First-principles data

DFT-r2SCAN run on Fe2(OH)3Cl (space group R-3m) finished: maximum local moment m_max = 3.46 Bohr magnetons, Js = 0.00 T, ferromagnetic stabilization energy relative to the lowest competing magnetic order = -51 meV per magnetic atom
r2SCAN+U run on Cr2TeO6 (space group P21212) finished: maximum local moment m_max = 2.46 Bohr magnetons, Js = 0.00 T, ferromagnetic stabilization energy relative to the lowest competing magnetic order = -13 meV per magnetic atom; vs observed: Cr2TeO6 (P42/mnm): ordered moment = 2.45 μB (powder, for Cr, 4.2 K, neutron diffraction)
r2SCAN+U run on Mn3O4F (space group Cmcm) finished: maximum local moment m_max = 3.32 Bohr magnetons, Js = 0.00 T, ferromagnetic stabilization energy relative to the lowest competing magnetic order = -44 meV per magnetic atom
DFT-PBE run on MnFe3Co4 (space group Im-3m) finished: maximum local moment m_max = 3.02 Bohr magnetons, Js = 2.30 T, abs((N_↑ − N_↓)/(N_↑ + N_↓)) at EF = 12 %, ferromagnetic stabilization energy relative to the lowest competing magnetic order = 119 meV per magnetic atom
r2SCAN+U run on Cs2CuFeF6 (space group I4/mmm) finished: maximum local moment m_max = 4.03 Bohr magnetons, Js = 0.00 T, ferromagnetic stabilization energy relative to the lowest competing magnetic order = -8.6 meV per magnetic atom
DFT-r2SCAN run on FeCo3NiAl3 (space group R-3m) finished: maximum local moment m_max = 2.95 Bohr magnetons, Js = 0.76 T, abs((N_↑ − N_↓)/(N_↑ + N_↓)) at EF = 100 %, ferromagnetic stabilization energy relative to the lowest competing magnetic order = 101 meV per magnetic atom
DFT-r2SCAN run on Na4CoO3 (space group Cc) finished: maximum local moment m_max = 2.28 Bohr magnetons, Js = 0.00 T, ferromagnetic stabilization energy relative to the lowest competing magnetic order = -8 meV per magnetic atom
r2SCAN+U run on Na2NiIO6 (space group C2/c) (remark: the magnetic order is undecided) finished: maximum local moment m_max = 1.00 Bohr magnetons, Js = 0.10 T, ferromagnetic stabilization energy relative to the lowest competing magnetic order = 0.0 meV per magnetic atom
r2SCAN+U run on Sr3CaMnO5 (space group C2/m) finished: maximum local moment m_max = 4.32 Bohr magnetons, ferromagnetic stabilization energy relative to the lowest competing magnetic order = -4.7 meV per magnetic atom
DFT-r2SCAN run on BaSrMn2P4 (space group Amm2) finished: maximum local moment m_max = 3.75 Bohr magnetons, Js = 0.00 T, abs((N_↑ − N_↓)/(N_↑ + N_↓)) at EF = 0.0 %, ferromagnetic stabilization energy relative to the lowest competing magnetic order = -496 meV per magnetic atom
PBE+U run on LiMgVF7 (space group C2221) (remark: the magnetic order is undecided) finished: maximum local moment m_max = 0.77 Bohr magnetons, Js = 0.10 T, ferromagnetic stabilization energy relative to the lowest competing magnetic order = 0.0 meV per magnetic atom
DFT-r2SCAN run on Rb3Ag2O4 (space group Cmcm) finished: maximum local moment m_max = 0.37 Bohr magnetons, Js = 0.00 T, ferromagnetic stabilization energy relative to the lowest competing magnetic order = -17 meV per magnetic atom